Computed values

Calculations on ScAlN2 in Pmmn with DFT-LDA yield a volume of 10 Å³ per atom.
With GFN1-xTB (tight binding), we obtain for ordered In0.5Ga0.5N in C2/m, monoclinic a volume of 13 Å³ per atom.
Calculations on the (10-10) PdCrSb2 surface in P-3m1, trigonal (14.1-Å-thick slab) with GGA-PBEsol yield a density of states within about 0.2 eV of the Fermi level of 0.568 states/eV per atom, a spin polarisation near the Fermi level of 11.44 % and a largest spin moment on one atom of 3.046 μB.
With PBE0, we obtain for ZrSnGe2O8 in P-1, triclinic a computed band gap of 5.0 eV.
Calculations on Ti4ZnSnN2 in P-6m2, hexagonal with DFT-LDA yield a lattice constant a of 3.021 Å and a lattice constant c of 13.22 Å.
With r²SCAN, we obtain for MgMnO2 in C2/m a largest spin moment on one atom of 4.483 μB.
With MACE-MPA-0+D3(BJ) (machine-learned potential), we obtain for a neutral Se-on-Mo antisite (next to 6 Se) in Mo2Se3Te in P3m1 (24-atom cell, from the pure elements) a formation energy of 3.7 eV.
Calculations on the (0 1 0) η2-AlCu surface (6.0-Å-thick slab) with r²SCAN yield a work function of 4.7 eV.
Calculations on the (1 0 0) ordered Sn0.5Ge0.5O2 surface in Cmmm, orthorhombic (6.5-Å-thick slab) with MACE-MPA-0 (machine-learned potential) yield a surface energy of 0.8 J/m².
Calculations on the Bi_Zr defect in rutile-type ZrO2 in P4_2/mnm, tetragonal (1 of 8 replaced) with r²SCAN yield a substitution energy of 8.5 eV.
With HSE06@PBE, we obtain for the (1 1 0) face of halite (NaCl) (12.1-Å-thick slab) a computed band gap of 5.6 eV. Experimentally, bulk NaCl (rock salt (B1), Fm-3m) has a band gap of 8.44 eV.
With GGA-PBE, we obtain for the (100) surface of monoclinic AlNbO4 in C2/m (17.5 Å film) an electron affinity of 4.4 eV.
Calculations on the O_N defect (site 3 of 4) in Ga5ScN6 in R3, rhombohedral (1 of 12 replaced) with r²SCAN yield a lattice constant a of 5.657 Å, a lattice constant c of 15.66 Å, a mean distance from the doped site to its 4 nearest neighbours of 2.038 Å and a change in volume per atom of 1.804 %.
With r²SCAN, we obtain for Nb3TiO8 in Cmmm a formation energy of -2.9 eV per atom.
Calculations on Sn3Si5Ge4 in P31m, trigonal with MACE-MPA-0 (machine-learned potential) yield a bulk modulus of 66 GPa.
Calculations on VWN2 in Imm2 with PET-OMAD-S (machine-learned potential) yield a volume of 9 Å³ per atom.
Calculations on ordered KBr0.75Cl0.25 in Im-3m, cubic with GGA-PBEsol yield a density of 3.072 g/cm³, a mean distance to the nearest neighbour of 3.358 Å, a lattice constant a of 7.756 Å, a mean distance from Cl to its 8 nearest neighbours of 3.358 Å and a mean distance from Br to its 8 nearest neighbours of 3.358 Å.
Calculations on RbHg4As3 in P4/mmm, tetragonal with LAK yield a density of states within about 0.4 eV of the Fermi level of 0.330 states/eV per atom.
With r²SCAN, we obtain for the (0 1 0) ordered Hf0.5Ti0.5N surface in C2/m, monoclinic (13.9-Å-thick slab) a density of states within about 0.2 eV of the Fermi level of 0.403 states/eV per atom.
With DFT-LDA, we obtain for the (1 0 0) HfO2 surface in P4_2/nmc, tetragonal (5.3-Å-thick slab) a surface energy of 2.1 J/m².
With GGA-PBE, we obtain for Fe3Ni2 in C2/m, monoclinic a formation energy of 0.0 eV per atom.
Calculations on TiSSe in P3m1, trigonal with PBE+D3(BJ) yield a density of states within about 0.2 eV of the Fermi level of 0.251 states/eV per atom and a mean Fermi velocity of 3.682 10⁵ m/s.
With r2SCAN+rVV10, we obtain for 2H-SnS2 a volume of 23 Å³ per atom.
Calculations on the neutral V_Ge defect (next to 4 Ge) in ordered Sn0.25Ge0.75 in P3m1, trigonal (supercell of 36 atoms, under germanium-rich conditions) with GGA-PBE yield a formation energy of 1.1 eV.
Calculations on rhombohedral NaNbO3 in R3c, rhombohedral with GGA-PBE yield a lattice constant a of 5.545 Å and a lattice constant c of 13.90 Å. In the lab, it shows a = 5.481, c = 13.685 Å (12 K, neutron powder diffraction).
With GGA-PBEsol, we obtain for the O_N defect (site 6 of 6) in Al5GaN6 in P3m1, trigonal (1 of 24 replaced) a computed widest gap near the Fermi level of 2.856 eV and a computed gap between filled and empty levels of 0.000 eV.
Calculations on the neutral V_Ga defect (next to 3 As and 1 Sb) in ordered GaAs0.5Sb0.5 in Pmm2, orthorhombic (supercell size: 24 atoms, reference: pure elements) with PET-OMat-S (machine-learned potential) yield a formation energy of 2.4 eV.
With GGA-PBE, we obtain for a two-dimensional crystal of ordered W0.5Mo0.5O2 in Cm, monoclinic (1 ML) a computed smallest direct gap of 1.764 eV.
Calculations on the neutral V_Al defect in ScAlSb2 in R3m, rhombohedral (supercell of 28 atoms) with HSEsol (remark: doubtful) yield a computed widest gap near the Fermi level of 0.594 eV.
With GGA-PBE, we obtain for the (1 1 0) CsCl-type HfCo surface (6.7-Å-thick slab) a work function of 4.0 eV.
With PBEsol+D3(BJ), we obtain for the (11-20) AlBAs2 surface in R3m, rhombohedral (13.0-Å-thick slab) an electron affinity of 4.5 eV.
With GGA-PBEsol, we obtain for ordered HfGe0.5Si1.5 in C2, monoclinic a density of states within about 0.2 eV of the Fermi level of 0.306 states/eV per atom.